| Compound | Symmetry | Theory | Remark | Net moment [μB/atom] | measured |
|---|---|---|---|---|---|
| BaNiS<sub>2</sub> | P4/nmm | r2SCAN+rVV10 | - | 0.00 | - |
| ZrMn<sub>2</sub>B<sub>2</sub>C | Cmmm | PBE | - | 0.00 | - |
| lithium hexafluoroniobate (LiNbF<sub>6</sub>) | R-3 | r2SCAN | - | 0.00 | - |
| CuBS<sub>2</sub> | P-4m2 | r2SCANh | - | 0.00 | - |
| Zn2CoWO6 | R3 | r2SCAN+U | - | 0.00 | - |
| manganese oxyhydroxide (MnO(OH)) | Cc | r2SCAN+U+rVV10 | - | 0.00 | - |
| indium manganite (MnInO<sub>3</sub>) | P6<sub>3</sub>/mmc | r2SCAN+U | - | 0.00 | - |
| K<sub>2</sub>PtP<sub>2</sub> | Cmcm | r2SCAN | - | 0.00 | - |
| lithium metavanadate (LiVO<sub>3</sub>) | R3c | PBE | - | 0.00 | - |
| GdCoIrSi<sub>2</sub> | I-4m2 | r2SCAN | - | 0.00 | - |
| PbZn<sub>4</sub>HfO<sub>8</sub> | C2/m | r2SCAN | - | 0.00 | - |
| Eu<sub>2</sub>RhIr | Fm-3m | r2SCAN | - | 3.25 | - |
| Sr2ThAs2Te | P-3m1 | r2SCAN+rVV10 | - | 0.00 | - |
| lithium cuprate (Li<sub>2</sub>CuO<sub>2</sub>) | Immm | r2SCAN+rVV10 | - | 0.00 | saturation moment per atom = 0.198 μB (single crystal, in a saturating field, 1.45 K, pulsed-field magnetization to 60 T) |
| Li<sub>2</sub>Mg<sub>4</sub>GeAs<sub>2</sub> | P-3m1 | r2SCAN | - | 0.00 | - |
| Mg<sub>2</sub>Zr<sub>6</sub>Pt | P-62m | r2SCAN | - | 0.00 | - |
| YBiTe<sub>3</sub> | P3m1 | rev-vdW-DF2 | - | 0.00 | - |
| AcTeI | P21/c | r2SCAN+D4 | - | 0.00 | - |
| Co13Ni10B6 | Fm-3m | r2SCAN | - | 0.80 | - |
| BaPb2F6 | P-62c | HSEsol | - | 0.00 | - |
| Ta<sub>5</sub>Ge<sub>3</sub>N | P6<sub>3</sub>/mcm | r2SCAN | - | 0.00 | - |
| NaMnGa<sub>2</sub>As | P4/nmm | r2SCAN | - | 0.00 | - |
| CaCoIn<sub>2</sub> | Cmcm | r2SCAN | - | 0.00 | - |
| lithium cyanate (LiOCN) | R3m | HSE06 | - | 0.00 | - |
| Cs<sub>2</sub>CrCl<sub>4</sub>F<sub>2</sub> | C2/m | r2SCAN+U+rVV10 | the magnetic order is undecided | 0.00 | - |
| K3V4F13 | I4/mmm | r2SCAN+U | - | 0.00 | - |
| Mg2C | Fm-3m | r2SCAN+rVV10 | - | 0.00 | - |
| silica (SiO<sub>2</sub>) | I4/mcm | HSE06 | - | 0.00 | - |
| Na<sub>3</sub>GaGeO<sub>5</sub> | P2<sub>1</sub>2<sub>1</sub>2<sub>1</sub> | r2SCANh | - | 0.00 | - |
| Eu<sub>2</sub>BeZnSi<sub>2</sub> | Pmmn | r2SCAN | - | 2.35 | - |
| Cu<sub>2</sub>Co<sub>9</sub>O<sub>11</sub> | I-4m2 | r2SCAN+U | the magnetic order is undecided | 0.09 | - |
| CeHfF<sub>7</sub> | P2<sub>1</sub> | r2SCAN | the magnetic order is undecided | 0.11 | - |